[PBEsol] WPtNi2 in I-4m2: softest optical mode frequency at q = 0 (negative if unstable) = 144.5 1/cm, basal-plane ρ_e-ph at room temperature = 19.48 micro-ohm cm, phonon-limited resistivity along the c axis at room temperature = 57.42 micro-ohm cm, e-ph coupling constant = 0.407, electronic mean free path at room temperature = 5.479 nm
[r2SCAN] Ba2CuAu in P63/mmc: volume per atom = 38.3 A^3/atom
[PET-MAD-S 1.6 (machine-learned potential)] 8H-carborundum: volume per atom = 10.3 A^3/atom; vs measured: volume = 10.34 Å³/atom (8-layer polytype, diffraction)
[SevenNet-0 (machine-learned potential)] Rb2ThPbSeS3 in Pm (remark: without LO-TO splitting): highest-frequency Γ mode without LO–TO splitting = 258 1/cm
[HSE06] SiO2 in Ibam, -3.6% biaxial strain in the (010) plane: calculated minimum direct band gap = 7.798 eV; vs measured: unstrained SiO2 (P42/mnm): optical gap = 8.75 eV (single crystal, 290 K, optical absorption threshold)
[PBEsol] anatase (titanium(IV) oxide): κ_l,avg (300 K) = 9.997 W/m·K, phonon thermal conductivity perpendicular to the c-axis at room temperature = 11.86 W/m·K, lattice thermal conductivity (κ_xx + κ_yy + κ_zz)/3 at room temperature with one isotope per element = 10.03 W/m·K; vs measured: TiO2 (I41/amd): thermal conductivity = 13.9 W/(m K) (film, 345 nm, in the basal plane, 295 K, beam-offset time-domain thermoreflectance); TiO2 (anatase, I41/amd): thermal conductivity = 5.7 W/(m K) (300 nm polycrystalline sputtered film, through-thickness, electrical conductivity below 3 S/m, pulsed light heating thermoreflectance)
[evGW@r2SCAN] YGaO2Se in P4mm: calculated E_gap = 3.32 eV
[r2SCAN] Si2CGe in R3m: a = 3.466 angstrom, cell parameter along the c axis = 35.12 angstrom, crystallographic density D_x = 3.840 g/cm^3, average nearest-neighbor distance = 2.053 angstrom
[HSE06] Sc4CS3 in I4/mmm: DOS within ~0.2 eV of E_F = 0.276 states/eV per atom
[HSE06] PbRu2O6 in P-31m (remark: without LO-TO splitting): highest-frequency Γ mode without LO–TO splitting = 638 1/cm
[r2SCAN+rVV10] LaLuInF7 in Amm2: volume per atom = 18.0 A^3/atom
[PBEsol] K2Cd2OSe2 in C2/m, (010) in-plane biaxial strain of +1.5%: energy difference ΔE with respect to the unstrained lattice = 1.791 meV per atom, average in-plane normal stress (+ tensile, − compressive) = 0.757 GPa